formula, space group, system, functional, remark, result, experiment
BeFe2Si, "P4/mmm, #123", -, PET-OMat-S (machine-learned potential), without LO-TO splitting, highest optical phonon frequency at Γ 490 cm^-1, -
Fe2Cu3Ge, "P63/mmc, #194", -, DFT (PBEsol), -, unit-cell parameter a 4.718 Å; unit-cell edge length c 7.593 Å; theoretical density 8.510 g/cc; ⟨dNN⟩ 2.447 Å, -
CdWN2, "P63/mmc, #194", lattice fixed to that of ZnWN2, MACE-MPA-0 (machine-learned potential), doubtful: it relaxed to a cell whose proportions differ from the given one's by over 8%, bulk modulus 502 GPa, -
ScTe, P63/mmc, +1% biaxial strain in the (0001) plane, r2SCAN meta-GGA, -, unit-cell parameter a 4.173 Å; unit-cell edge length c 13.61 Å; theoretical density 5.586 g/cc; ⟨dNN⟩ 2.927 Å; shortest Sc–neighbor distance in the first coordination shell 2.905 Å; distance from scandium to the furthest atom in its first coordination sphere 2.995 Å, "unstrained ScTe (P63/mmc): a = 4.097, c = 13.602 Å (293 K, diffraction); unstrained ScTe (hexagonal, P63/mmc): density = 5.65 g/cm³ (298 K)"
C12H18Cd2Cl4N6Te2, "P-1, #2", -, DFT-LDA, doubtful, harmonic average of the effective mass of holes over crystal directions 1.403 mₑ, -
KLiCrO4, "I-4, #82", -, PET-MAD-S 1.6 (machine-learned potential), -, mean atomic volume 17.2 Å³/atom, KLiCrO4 (Pna21): volume = 15.01 Å³/atom (diffraction)
LuOI, P4/nmm, on the lattice of NpOI, mBEEF, -, calculated Eg^dir 4.003 eV, -
AgFe2GaTe4, "Aem2, #39", -, BEEF-vdW, not the ground state, density of states within about 0.4 eV of the Fermi energy 0.838 states/eV per atom; spin polarisation of the electronic states near the Fermi level -44.48 %; maximum spin magnetic moment on a single atom 2.852 Bohr magnetons, -
brannerite-type ZnV2O6, C2/m, +1% uniaxial strain along [001], r2SCAN meta-GGA, -, CBM effective mass 1.75 mₑ, -
orthorhombic beryllium silicon nitride, -, (010)-plane biaxial strain: -1%, DFT-LDA, -, CBM effective mass 0.47 mₑ, -
BaSrBi4O12, "C2/m, #12", (001)-plane biaxial strain: +1.6%, DFT (PBEsol), -, mean atomic volume 16.9 Å³/atom, -
C3H6N6O5, "P21/c, #14", -, r2SCAN+D3(BJ), doubtful: two programs disagree under rVV10, cell parameter along the b axis 7.758 Å, "a = 10.165, b = 7.812, c = 9.959 Å (173 K, X-ray diffraction, on the paper's own axes)"